Li₃PdAl (space group R3̄m) | DFT (r2SCAN) | formation energy -0.39 eV/atom
Li₂RuZn (space group Pmmm) | DFT (r2SCAN) | formation energy 0.01 eV/atom
Sc2N (space group R-3m) | DFT (r2SCAN) | formation energy -1.42 eV/atom
TiMoB₂ (space group Pmc2₁) | DFT-PBE | formation energy -0.81 eV/atom
Zr₅Ti (space group P6̄2m) | DFT (r2SCAN) | formation energy 0.04 eV/atom
LiSCN (lithium thiocyanate) (space group R3m) | hybrid DFT (HSE06) | formation energy -0.30 eV/atom
CeRu₄P₁₂ (space group Im3̄) | DFT (r2SCAN) | formation energy -0.77 eV/atom
Ti2VFe4Al (space group P4/mmm) | DFT (r2SCAN) | formation energy -0.24 eV/atom
Ta₂SbS₄ (space group P3̄m1) | r²SCAN+rVV10 | formation energy -1.01 eV/atom
KCuH₂ (space group R3̄m) | r²SCAN+rVV10 | formation energy 0.00 eV/atom
Al(SeH)Se (space group Pm) | r²SCAN+D4 | formation energy -0.62 eV/atom
KNaSe₃ (space group Cmc2₁) | DFT-PBE | formation energy -0.73 eV/atom
ScOsIr₆ (space group Fm3̄m) | DFT-PBEsol | formation energy -0.35 eV/atom
Li₂Mg₂TeO₆ (space group C2/m) | DFT (r2SCAN) | formation energy -2.16 eV/atom
WO₃ (tungsten trioxide) (space group R3) | DFT (r2SCAN) | formation energy -2.30 eV/atom; vs expt.: WO3 (P21/c): formation enthalpy -843.5 kJ/mol
LiMnSb (space group R3̄m) | DFT (r2SCAN) | formation energy -0.48 eV/atom
BaAgAsSe₆ (space group R3) | r²SCAN+rVV10 | formation energy -0.48 eV/atom
Hf₃In₄ (space group P4/mbm) | DFT (r2SCAN) | formation energy -0.12 eV/atom
SrPdSi (space group P2₁3) | DFT (r2SCAN) | formation energy -0.81 eV/atom
KYSi (space group P4/nmm) | DFT (r2SCAN) | formation energy -0.36 eV/atom
Li(H₂S)(SH) (space group C2/m) | rev-vdW-DF2 | formation energy -0.44 eV/atom
La₂IrIn₈ (space group P4/mmm) | DFT (r2SCAN) | formation energy -0.56 eV/atom
Ge2OF2 (space group P-1) | r²SCAN+rVV10 | formation energy -1.83 eV/atom
As₂Te (space group P3̄m1), treated as non-magnetic | r²SCAN+D4 | formation energy 0.13 eV/atom
SrBr₂F (space group I4/mmm) | r²SCAN+rVV10 | formation energy -2.50 eV/atom
ZnIn₂S₄ (zinc indium sulfide) (space group R3m) | r²SCAN+rVV10 | formation energy -0.76 eV/atom
chalcopyrite cadmium germanium phosphide | hybrid DFT (HSE06) | formation energy -0.16 eV/atom; vs expt.: formation enthalpy -97.2 kJ/mol
NaYPd₂As₂ (space group P6₃/mmc) | DFT (r2SCAN) | formation energy -0.88 eV/atom
B2 TaRu (space group Pm-3m) | DFT (r2SCAN) | formation energy -0.33 eV/atom
monoclinic potassium hexabromostannate | r²SCAN+rVV10 | formation energy -1.36 eV/atom; vs expt.: formation enthalpy -1214 kJ/mol (at 298 K, by solution calorimetry)
RbCdScTe₃ (space group R3m) | DFT (r2SCAN) | formation energy -1.15 eV/atom
Ta₂O₅ (tantalum pentoxide) (space group I4₁/amd) | DFT (r2SCAN) | formation energy -3.09 eV/atom; vs expt.: Ta2O5 (phase not stated): formation enthalpy -3.029 eV/atom (298 K)